At the AM05 level, perovskite SrGeO3 shows a second-order elastic constant C33 of 305 GPa, a second-order elastic constant C44 of 149 GPa and a second-order elastic constant C66 of 149 GPa.

In the lab, FeSi (P213) shows a C44 of 139.2 GPa (single crystal, 6.5 K, ultrasonic pulse-echo). According to r2SCAN, ε-FeSi has a second-order elastic constant C33 of 367 GPa, a second-order elastic constant C44 of 139 GPa and a second-order elastic constant C66 of 139 GPa.

When Al2O3 (R-3c) is measured, the C33 is 501.9 GPa (sapphire, single crystal), the C44 is 147 GPa (trigonal, single crystal, 298 K, adiabatic) and the C66 is 167 GPa (trigonal, single crystal). According to revPBE, α-Al2O3 (space group R-3c) has a second-order elastic constant C33 of 439 GPa, a second-order elastic constant C44 of 124 GPa and a second-order elastic constant C66 of 145 GPa.

Experimentally, GaAsO4 (P3121) has a C33 of 103.5 GPa (single crystal, Brillouin spectroscopy), a C44 of 30.7 GPa (single crystal, Brillouin spectroscopy) and a C66 of 19.12 GPa (single crystal, Brillouin spectroscopy). At the BEEF-vdW level, α-quartz-type GaAsO4 (space group P3121) shows a second-order elastic constant C33 of 89.6 GPa, a second-order elastic constant C44 of 30.7 GPa and a second-order elastic constant C66 of 19.2 GPa.

Experiment gives Hf (P63/mmc) a C33 of 197 GPa (experimental value quoted from Landolt-Börnstein), a C44 of 55.7 GPa and a C66 of 52 GPa (hcp, single crystal, 298 K, contains 4.1 mass% Zr). According to revPBE+D3, alpha-Hf has a second-order elastic constant C33 of 210 GPa, a second-order elastic constant C44 of 56.4 GPa and a second-order elastic constant C66 of 60.4 GPa.

According to vdW-DF3-opt2, La3S4 (space group I-43d, cubic) has a second-order elastic constant C33 of 133 GPa, a second-order elastic constant C44 of 34.7 GPa and a second-order elastic constant C66 of 34.7 GPa.

According to r²SCAN+D3, PdCrO2 (space group R-3m) has a second-order elastic constant C33 of 561 GPa, a second-order elastic constant C44 of 47.2 GPa and a second-order elastic constant C66 of 75.6 GPa.

According to optB86b-vdW, TiOCl (space group Pmmn, orthorhombic) has a second-order elastic constant C33 of 29.9 GPa, a second-order elastic constant C44 of 16.3 GPa and a second-order elastic constant C66 of 44.6 GPa.